[GGA-PBEsol] D022 Al3Nb, +0.75% (001) biaxial strain: volume = 15.9 Å³/atom
[SevenNet-l3i5 (machine-learned potential)] Fe5Ni3 in Cmmm, +1.2% biaxial strain in the (100) plane: volume = 11.5 Å³/atom
[PET-MAD-S 1.6 (machine-learned potential)] HfWVC3 in P-3m1, at 15 GPa: volume = 10.0 Å³/atom
[MACE-MPA-0+D3(BJ) (machine-learned potential)] TaCaSbO6 in F-43m: volume = 13.6 Å³/atom
[PBE+D3(BJ)] lanthanum selenide La2Se3 in R-3m: volume = 31.9 Å³/atom
[DFT-LDA] lead hafnium tin oxide Pb2HfSnO6 in P4/mmm: volume = 13.4 Å³/atom
[GGA-PBEsol] B27 TiSi, uniaxially strained by -0.5% along [010]: volume = 14.5 Å³/atom
[SevenNet-0 (machine-learned potential)] Sn2HfSiO8 in Pmmm, -2% (001) biaxial strain: volume = 11.1 Å³/atom
[rev-vdW-DF2] SnSi3C2Ge2 in Pm: volume = 16.3 Å³/atom
[LAK] B1 InN: volume = 13.0 Å³/atom; vs lab value: InN (P63mc): volume = 15.39 Å³/atom (diffraction)
[SevenNet-l3i5 (machine-learned potential)] indium gallium aluminum oxide InGaAl2O6 in R3: volume = 10.0 Å³/atom
[GGA-PBE] barium tin titanium oxide Ba3SnTi2O9 in P4/mmm, under 4 GPa pressure: volume = 13.2 Å³/atom
[PET-OMat-S (machine-learned potential)] CuPt-ordered GaInSb2 in R3m: volume = 33.3 Å³/atom
[PET-OMAD-S (machine-learned potential)] C54-TiSi2, +0.75% (001) biaxial strain: volume = 14.0 Å³/atom; vs lab value: unstrained TiSi2 (Fddd): volume = 14.14 Å³/atom (diffraction)
[GGA-PBE] dysprosium manganese germanide DyMnGe in Pnma: volume = 19.3 Å³/atom; vs lab value: volume = 19.43 Å³/atom (diffraction)
[PBE+D3] SnZnCSe in I2_12_12_1: volume = 19.7 Å³/atom